Computed values

crystal, space group, system, method, remark, cell volume per atom [Å3/atom], measured
L12 AlNi3, -, -, OFR2, -, 10.9, -
NaO3, P21, +1% uniaxial strain along [001], DFT (r2SCAN), -, 13.0, unstrained NaO3 (Imm2): volume 13.33 Å³/atom (diffraction)
tetragonal Al2VTi, "P4/mmm, no. 123", -, DFT (LDA), -, 14.3, -
cubic Al8Hg3Cu, "Pm-3m, no. 221", -, hybrid DFT (HSE06), -, 19.0, -
triclinic Al2BaSiSe6, "P1, no. 1", -, hybrid DFT (HSE06), -, 27.0, -
hexagonal PtS2, "P6_3mc, no. 186", -, r²SCAN+D3(BJ), -, 19.1, PtS2 (P-3m1): volume 18.26 Å³/atom (diffraction)
ScAgCuIn, F-43m, -, r²SCAN+SOC, -, 17.7, -
rhombohedral AlPtMo3Nb3, "R3, no. 146", -, DFT-PBEsol, -, 16.0, -
Sc3LiIn3Si2, P-62m, -, BEEF-vdW, -, 19.6, -
hexagonal Hg2Cs4PAs, "P-6m2, no. 187", -, DFT-PBEsol, -, 37.8, -
hexagonal Ca3BSbO3, "P6_3/mmc, no. 194", -, DFT (r2SCAN), -, 18.2, -
monoclinic H2Pb2Se2BrCl, "Cm, no. 8", -, r²SCAN+rVV10, -, 24.9, -
rhombohedral NbCoO3, "R-3, no. 148", -, DFT (r2SCAN), not the ground state, 11.0, -
orthorhombic CuKTe, "Cmcm, no. 63", -, HSE03, doubtful: it relaxed to a cell whose proportions differ from the given one's by over 8%, 43.9, CuKTe (P63/mmc): volume 28.57 Å³/atom (diffraction)
tetragonal Al3BN2P2, "P-4m2, no. 115", -, optB88-vdW, -, 13.1, -
hexagonal GaAs, "P6_3/mmc, no. 194", -, DFT (r2SCAN), -, 19.1, GaAs (F-43m): volume 22.59 Å³/atom (diffraction)